crystal	symmetry	system	functional	remark	result	measured
NbCu	P-6m2	-	MACE-MPA-0 (machine-learned potential)	-	average volume per atom 15.8 Å^3/atom	-
GeSi5N8	R-3m	-	GFN1-xTB (tight binding)	-	Voigt–Reuss–Hill shear modulus 174.4 GPa; Young's modulus (Voigt–Reuss–Hill average) 418.4 GPa; second-order elastic constant C11 478.1 GPa; second-order elastic constant C12 109.5 GPa; second-order elastic constant C13 107.2 GPa	-
zincblende InP	-	(001)-plane biaxial strain: +1.5%	GFN1-xTB (tight binding)	-	average volume per atom 27.0 Å^3/atom	unstrained InP (F-43m): volume 25.27 Å³/atom (diffraction)
HfZrGe2	P4/mmm	-	DFT (PBE)	-	average volume per atom 20.3 Å^3/atom	-
W2MoS4Se2	P3m1	[0001] axis strained by +2%, remaining dimensions unchanged	GFN1-xTB (tight binding)	-	CBM effective mass 0.84 m₀	-
CsRbCd2F6	Fm-3m	uniaxial strain ∥ [111]: +2%	DFT (PBE)	-	a 9.086 angstrom; ρ 4.937 g/cc; ⟨dNN⟩ 2.454 angstrom; minimum first-shell distance around F 2.271 angstrom; longest F–X distance (X = first-shell neighbor) 2.272 angstrom; average transverse strain -0.680 %	-
cubic ZrO2	Fm-3m	-	rigid-ion Morse (force field)	-	ΔE relative to P42/nmc 0.000 meV atom⁻¹	-
TaTiMo2	P2/m	-	DFT (PBE)	-	formation enthalpy -0.08 eV per atom	-
Hf3C2	P63/mmc	-	DFT-LDA	-	mean density of states in a window of roughly ±0.2 eV centred on EF 0.258 states/eV per atom	-
Y5Bi3	P6_3/mcm	at the lattice parameters of Y5Sb3	WC	-	calculated VBM–CBM gap 0.00 eV	-
Zr3Mn3Sn2	P-6m2	-	DFT (PBE)	-	mean density of states in a window of roughly ±0.2 eV centred on EF 0.959 states/eV per atom; degree of spin polarisation around EF -12.63 %; maximum local spin moment 3.202 μ_B	-
HVO2	Cmcm	-	r2SCAN meta-GGA	-	mean density of states in a window of roughly ±0.2 eV centred on EF 0.430 states/eV per atom; degree of spin polarisation around EF 100 %; maximum local spin moment 1.893 μ_B	-
FeSe	Cmme	(001)-plane biaxial strain: -1.2%	rev-vdW-DF2	-	longest Se–X distance (X = first-shell neighbor) 2.329 angstrom; out-of-plane strain ε⊥ for the (001) orientation 1.057 %	-
InAlPSb	R3m	uniaxial strain ∥ [11-20]: -1%	DFT (PBE)	-	average volume per atom 28.1 Å^3/atom	-
W4SeS7	Cm	-2.4% biaxial strain in the (100) plane	HSE06@PBE	-	calculated lowest direct bandgap 1.800 eV	-
KBiHf2O6	P4/mmm	-	DFT (PBE)	doubtful	orientationally averaged effective hole mass (harmonic average) 1.742 m₀	-
NiCoAl	F-43m	-	DFT (PBE)	doubtful	net spin moment 0.44 μB per atom	-
Li3Fe3NiO8	R-3m	-	rSCAN	-	maximum local spin moment 4.072 μ_B	-
WSSe	Pm	(001)-plane biaxial strain: -2.4%	GFN1-xTB (tight binding)	-	strain energy per atom 14.78 meV atom⁻¹; mean in-plane stress (negative in compression) -5.788 GPa	-
RbMgF3	Pm-3m	at the lattice parameters of KMgF3	r2SCAN meta-GGA	-	calculated VBM–CBM gap 8.88 eV	-
Zn2Ga2S5	P-3m1	-	DFT-LDA	-	average volume per atom 16.7 Å^3/atom	-
CoNi7Ge4Si4	Pm	(010)-plane biaxial strain: +2%	DFT-LDA	-	mean density of states in a window of roughly ±0.4 eV centred on EF 0.321 states/eV per atom	-
HfVO4	P-4m2	-	LDA+U	without LO-TO splitting	highest optical phonon frequency at Γ 702 cm-1	-
orthorhombic NiGe	Pnma	+3% biaxial strain in the (001) plane	DFT (PBEsol)	-	calculated VBM–CBM gap 0.00 eV	-
GeSSe	-	two-dimensional crystal, under an in-plane biaxial strain of +1.5%	PBE+D3(BJ)	-	calculated VBM–CBM gap 0.19 eV	-
rhodochrosite (MnCO3)	R-3c	-	PBE+U	-	average volume per atom 10.7 Å^3/atom	volume 10.29 Å³/atom (295 K, diffraction)
MoReS6	P4/m	at 8 GPa	DFT (PBE)	-	average volume per atom 19.6 Å^3/atom	-
γ-Ni	-	-	BLYP	-	average volume per atom 11.2 Å^3/atom	volume 10.94 Å³/atom (diffraction)
GaS	-	two-dimensional crystal, uniaxial strain of +1.5% in the sheet plane, transverse to the shortest primitive vector	DFT (PBEsol)	doubtful	⟨dNN⟩ 2.329 angstrom; minimum first-shell distance around Ga 2.329 angstrom	-
Ga4AsSb3	P-43m	-	DFT (PBE)	-	calculated VBM–CBM gap 0.00 eV	GaAs0.25Sb0.75 (alloy, F-43m): band gap 0.68 eV (polycrystal, 300 K, optical)
AlAs	Cmcm	-	DFT (PBEsol)	-	mean density of states in a window of roughly ±0.4 eV centred on EF 0.355 states/eV per atom; relative energy vs. the sphalerite-type polymorph 201.3 meV atom⁻¹	-
GeSi5C6	P3m1	at the lattice parameters of SnSi5C6	DFT (PBE)	without LO-TO splitting	highest optical phonon frequency at Γ 849 cm-1	-